Crystal; Symmetry; Case; expt.; Theory; Remark; Result
BCo6HfZr; P4mm; -; -; SevenNet-0 (machine-learned potential); doubtful: it relaxed to a cell whose proportions differ from the given one's by over 8%; heat of formation -0.35 eV atom⁻¹
Ga4Al4As7Sb; Pm; -3% uniaxial strain along [001]; -; DFT (PBEsol); -; "hole effective mass (harmonic mean over directions) 0.145 m_e; strain energy per atom 8.079 meV atom⁻¹; uniaxial tensile stress (negative in compression) -3.598 GPa"
C6MoNbRu4; P-6m2; [0001] axis strained uniaxially by +3%; -; revTPSS; -; D(E) averaged from about 0.4 eV below to about 0.4 eV above EF 0.533 states/eV per atom
K2S3; Cmc21; under biaxial strain of -3% in the (001) plane; -; DFT (PBEsol); doubtful; "average high-frequency dielectric constant 4.640; orientationally averaged refractive index in the long-wavelength limit 2.154"
Ge2SSe; Pmm2; -; -; DFT (PBEsol); doubtful: it includes the strain energy of another functional's geometry; heat of formation -0.25 eV atom⁻¹
AuCu2; Fd-3m; -; -; DFT (PBE); -; volume per atom 14.1 A^3/atom
Hg2Li3O6Sb; C2/m; -; -; DFT-LDA; -; avg. NN distance at the Hg site (6 neighbors) 2.384 Å
natroxalate (CNaO2); -; [010] axis strained uniaxially by -0.5%; unstrained CNaO2 (P21/c): volume 11.71 Å³/atom (140 K, diffraction); WC; -; volume per atom 11.9 A^3/atom
NiSSeZn; Cm; -; -; DFT (PBE); -; "D(E) averaged from about 0.4 eV below to about 0.4 eV above EF 0.721 states/eV per atom; maximum spin magnetic moment on a single atom 0.718 μB"
NiPt2Ru; P4/mmm; [110] axis strained by -3.6%, remaining dimensions unchanged; -; DFT (PBEsol); -; "D(E) averaged from about 0.2 eV below to about 0.2 eV above EF 1.435 states/eV per atom; strain energy per atom 33.63 meV atom⁻¹; uniaxial tensile stress (negative in compression) -23.15 GPa"
GaAlAsBi; Pmm2; +2% uniaxial strain along [001], other dimensions held; -; DFT (PBE); -; "mean NN distance 2.610 Å; minimum first-shell distance around As 2.556 Å; distance from arsenic to the furthest atom in its first coordination sphere 2.580 Å"
wurtzite MgO; P63mc; under biaxial strain of +1% in the (11-20) plane; unstrained MgO (Fm-3m): volume 9.34 Å³/atom (296 K, diffraction); DFT (PBEsol); -; volume per atom 11.9 A^3/atom
LaSi4Ti3; Pm; under biaxial strain of -1.2% in the (010) plane; -; revPBE; -; D(E) averaged from about 0.2 eV below to about 0.2 eV above EF 0.581 states/eV per atom
Y2AuO4; I4/mmm; -; -; SevenNet-l3i5 (machine-learned potential); without LO-TO splitting; maximum zone-center phonon frequency (no LO-TO splitting) 568 cm⁻¹
BiGa2LaO6; I-42m; -; -; HSE06@PBE; -; calculated band-gap energy 3.72 eV
Co2NbNi; P4/mmm; -; -; PET-OMat-S (machine-learned potential); without LO-TO splitting; maximum zone-center phonon frequency (no LO-TO splitting) 231 cm⁻¹